* monoclinic PdNi3Si4 (No. 6), zinc dopant on a nickel site (Zn_Ni) (site 3 of 3), 16.7% Zn substitution: r2SCAN density of states within about 0.4 eV of the Fermi energy 0.319 states/eV per atom
* monoclinic Hg3S2Se(010) surface (No. 8), slab thickness = 12.6 Å: HSE06 computed minimum direct band gap 1.103 eV
* PbCdTe2 (R3m): HSE06 computed maximum gap around the Fermi energy 1.007 eV, computed HOMO-LUMO energy gap ΔE_HL 1.007 eV
* hcp Ru (No. 194), neutral ruthenium vacancy (V_Ru), 36-atom supercell, referenced to the pure elements: GFN1-xTB (tight binding) energy of formation 0.79 eV
* monoclinic GeSi2N4 (No. 6), aluminum dopant on a silicon site (Al_Si) (site 1 of 4), 1 out of 12: PBE+D3(BJ) (remark: doubtful: it includes the strain energy of another functional's geometry) substitution energy E_sub 1.13 eV
* orthorhombic Fe2CoNi (No. 47): PBE (remark: doubtful: it includes the strain energy of another functional's geometry) E_f 0.00 eV/atom
* TaWMo, (100) film, about 8 Å thick (on the ordered crystal's own axes), with Ti for the outermost Mo: r2SCAN work function 3.75 eV
* HfSnSe4 (C2/m), sheet, 1 layer: PBE+D3(BJ) energy of cleavage 0.37 J m-2
* SrZn2P2 (P-3m1), As substituting for P, 1 in 12: PBE computed maximum gap around the Fermi energy 0.798 eV, computed HOMO-LUMO energy gap ΔE_HL 0.798 eV [experiment: undoped SrZn2P2 (P-3m1): band gap = 1.7 eV (powder, diffuse reflectance)]
* beta-PbO: PBE+D3(BJ) effective mass of electrons 0.32 m0
* rhombohedral InGaS2 (No. 160), ultrathin sheet, 3-layer stack: HSE06 (remark: doubtful) ionization potential (IP) 5.86 eV
* Al2AsSb (R3m), Ge substituting for Sb, 1 in 7: LDA computed maximum gap around the Fermi energy 0.346 eV, computed HOMO-LUMO energy gap ΔE_HL 0.000 eV